Calculated properties

crystal; symmetry; system; theory; remark; calculated minimum direct band gap [eV]; observed
CdZnSeTe; R3m; (11-20) surface, 6.4 Å film; HSE06@PBE; -; 2.310; -
ordered Ge₀.₅Si₀.₅O₂; P2₁/c; (001) face, 4.7 Å film; HSE06@PBE; -; 3.154; -
ordered Si₀.₅Ge₀.₅; P3m1; (112̄0) face, 7.8 Å film, hydrogen-capped; PBEsol; -; 1.124; -
Mo1 S1 Se1; P3̄m1; isolated sheet, 2 layers; LDA; -; 1.657; -
ordered Mg₀.₅Cd₀.₅S; P3m1; -; HSE06; -; 2.963; -
Ge1 Si5; P3m1; (112̄0) face, 3.9 Å film, hydrogen-capped; HSE06@PBE; -; 2.846; -
Bi2 S1 Sb2 Se1 Te4; Cm; isolated sheet, 1 layer; PBE0@PBE; -; 1.974; -
Bi2O3; R-3c; (0001) surface, 4.6 Å film; HSE06@PBE; -; 2.864; bulk Bi2O3 (β, tetragonal, P-421c): band gap 2.58 eV
GaAl2As3; P3m1; -; r²SCAN; -; 1.591; -
Al2 Ga1 Sb3; P3m1; (112̄0) face, 6.5 Å film; r²SCAN; -; 0.589; -
N5 Sc4 Y1; C2/m; (100) face, 14.1 Å film; revPBE; -; 0.314; -
As2O3; P21/c; sheet, 1 layer; HSE06@PBE; -; 5.188; bulk As2O3 (monoclinic, P21/c): band gap 4.0 eV
Ge1 Hf1 O7 Y2; Cm; (010) face, 13.9 Å film; HSE06@PBE; -; 5.375; -
perovskite magnesium metagermanate; -; (001) face, 9.9 Å film; HSE06@PBE; -; 3.602; bulk MgGeO3 (Pbca): optical gap 5.68 eV (polycrystal, 295 K, diffuse reflectance)
Al2 C1 S1; R3m; (112̄0) face, 6.9 Å film; HSE06; -; 1.973; -
Bi3 S3 Sb1 Te3; Cm; -; PBE; -; 0.705; -
yttrium oxide (Y₂O₃); R3̄c; -; PBEsol; -; 4.556; Y2O3 (Ia-3): band gap 5.7 eV
zinc-blende gallium nitride; F4̄3m; (110) face, 9.5 Å film; PBE; -; 1.759; bulk GaN (cubic, F-43m): band gap 3.3 eV
Lu4 O1 S5; C2; (100) face, 19.6 Å film; PBEsol; -; 2.402; -
wurtzite magnesium telluride; P6₃mc; (112̄0) face, 9.1 Å film; LDA; -; 2.577; bulk MgTe (β, wurtzite, P63mc): band gap 3.49 eV (direct)
Sb2SSeTe; R3m; -; HSE03; -; 0.910; -
ordered Hf₀.₅Zr₀.₅O₂; -; (001)-cut slab, about 8 Å thick ({101} on the underlying tetragonal axes), with Se for the outermost O; r2SCAN+rVV10; -; 1.893; -
Ga1 In1 S3; R32; -; PBE+D4; doubtful: the gap is so narrow that the bands may be crossed or inverted; 0.320; Ga1 In1 S3 (P61): band gap 2.73 eV (imaging spectroscopic ellipsometry)
CeO2; I41/amd; (100) surface, 8.5 Å film; HSE06; -; 3.497; bulk CeO2 (cubic fluorite, Fm-3m): smallest direct gap 3.27 eV (powder, UV-vis absorption)
CaC2; I4/mmm; (001) surface, 6.3 Å film; HSE06; -; 3.784; -
Hf2 K1 La1 O6; I4̄2m; (100) face, 11.4 Å film; HSE06; -; 5.272; -
Bi2 Ge1 Te4; R3̄m; isolated sheet, 2 layers; optB88-vdW; -; 0.642; bulk Bi2 Ge1 Te4 (trigonal, R-3m): band gap 0.19 eV
As1 In4 P2 Sb1; Cm; (010) face, 6.6 Å film; PBE; -; 0.793; -
Au4 O3 S3; C2; -; PBEsol; -; 0.578; -
ordered W₀.₅Mo₀.₅S₂; Pmma; isolated sheet, 1 layer; PBE0@PBE; -; 3.068; bulk W0.5Mo0.5S2 (alloy, P63/mmc): smallest direct gap 1.86 eV (300 K, A exciton transition energy, exciton binding not added)
As2 In3 P1; Imm2; (100) face, 8.5 Å film; PBE; -; 1.022; bulk As2 In3 P1 (alloy, F-43m): band gap 0.7 eV (0 K, transmission edge and photoluminescence)
Br2 Ge1 I2 Pb1; P2/m; isolated sheet, 2 layers; HSE03; -; 2.753; -